Computed values

Experiment gives HoPO4 (I41/amd) a formation enthalpy of -1972 kJ/mol (powder, 298.15 K, oxide-melt solution calorimetry). rev-vdW-DF2 predicts that holmium(III) phosphate (space group I41/amd) has an E_form of -3.18 eV atom⁻¹.
Experimentally, KTaO3 (Pm-3m) has a C44 of 109 GPa (cubic, single crystal, 298 K). optB88-vdW gives KTaO3 (space group Pm-3m) an elastic tensor component C33 of 436 GPa, an elastic tensor component C44 of 100 GPa and an elastic tensor component C66 of 100 GPa.